DFT results

Compound  Space group  System  experiment  Functional  Remark  Result
TiNb2Ni4Pt3  Cm  -  -  DFT-PBE  -  density ρ 12.35 g/cm3; E_compound − E_competing phases 40 meV/atom; E_coh 6.02 eV per atom; density of states at the Fermi level 0.55 per eV per atom
Os₈IrCu  R3m  -  -  DFT-PBE  -  enthalpy of formation 0.04 eV per atom
LaRhTe  P63mc  -  -  DFT-r2SCAN  -  enthalpy of formation -1.28 eV per atom
gamma-indium(III) selenide  P6₁  -  -  DD-r2SCANH with spin-orbit coupling  -  difference between the lowest direct and fundamental band gaps (E_dir − Eg) in DD-r2SCANH 0.00 eV
Cs₂TlBiF₆  Fm3̄m  -  -  DFT-HSE06  -  theoretical lowest direct bandgap 4.10 eV; theoretical SOC-corrected band gap 2.97 eV; density ρ 5.43 g/cm3; E_compound − E_competing phases 16 meV/atom
Sc₄Os₇Ge₆  Im3̄m  -  -  DFT-PBE  -  density ρ 11.82 g/cm3; E_compound − E_competing phases 39 meV/atom; E_coh 6.17 eV per atom; density of states at the Fermi level 0.97 per eV per atom
CdCr₂Te₄  Fd3̄m  double counting: following, kelvin: 600  -  PBEsol+DMFT at 600 K, paramagnetic  -  Eg (DMFT, paramagnetic) 0.4 eV; largest dynamically screened local magnetic moment along a single axis in the paramagnetic phase (DMFT) 3.4 μB; largest DMFT instantaneous on-site magnetic moment (z component) 3.60 μB
AlGeS  R3̄m  -  -  DFT-r2SCAN  -  net spin moment 0.00 μB per atom
VMnNi₂Sb₂  P4̄m2  -  -  DFT-PBE  -  largest atomic magnetic moment 3.74 μB; volume magnetization μ0M 0.68 T; unsigned degree of spin polarisation at EF 98 %; energy change from FM to the most stable non-FM ordering 77 meV per magnetic atom
BiRuTcO₆  P312  -  -  DFT-r2SCAN  -  net spin moment 0.00 μB per atom
LaZnSb  P4/nmm  compare: mixture  -  PBEsol against the same mixture  -  energy above the competing phase assemblage at the GGA-PBEsol level 240 meV/atom
MnCrF6  R-3  -  -  DFT-r2SCAN  -  atomic volume 11.9 Å³ per atom
Ni2HfGa  Fm-3m  -  -  DFT-PBE  -  net spin moment 0.00 μB per atom
CaMg₂FeNi₈  R3̄m  -  -  DFT-r2SCAN  -  density ρ 6.40 g/cm3; E_compound − E_competing phases 31 meV/atom; E_coh 4.06 eV per atom; density of states at the Fermi level 0.68 per eV per atom
MgB₂C₂  P3̄m1  -  -  r2SCANh  -  enthalpy of formation -0.03 eV per atom
Mn3Cr2N5  Cmc21  -  -  r2SCAN+rVV10  -  atomic volume 11.2 Å³ per atom
Cs₂LuAuBr₆  Fm3̄m  -  -  r2SCAN+rVV10  -  enthalpy of formation -1.65 eV per atom
LaNi₅ (lanthanum pentanickel)  F4̄3m  -  LaNi5 (P6/mmm): formation enthalpy -157.8 kJ/mol, or -0.2726 eV/atom (298 K, direct reaction calorimetry)  DFT-r2SCAN  -  enthalpy of formation -0.04 eV per atom
CsCuCl₃ (cesium copper trichloride)  I4/mcm  -  -  r2SCAN+rVV10  -  density ρ 3.99 g/cm3; E_compound − E_competing phases -21 meV/atom; E_coh 3.24 eV per atom; density of states at the Fermi level 0.16 per eV per atom
NaNiMoF₆  P4₂nm  -  -  r2SCAN+U  the magnetic order is undecided  net spin moment 0.11 μB per atom
CsYTa2O7  P4/mmm  -  -  DFT-r2SCAN  -  enthalpy of formation -3.13 eV per atom
BeB₂ (beryllium diboride)  Cmcm  -  -  DFT-r2SCAN  -  net spin moment 0.00 μB per atom
Na₂In₂SiS₆  I4̄2d  -  Na2In2SiS6 (Cc): volume 24.43 Å³/atom (293 K, diffraction)  r2SCAN+rVV10  -  atomic volume 25.7 Å³ per atom
CoSn(BO₃)₂  R3̄  double counting: following, kelvin: 600  -  PBEsol+DMFT at 600 K with no U on the anions  -  spectral weight on magnetic ions normalised to the total at the poorer edge of the DMFT energy gap, assigned 0 if there is no gap or a broad band sets it 3 %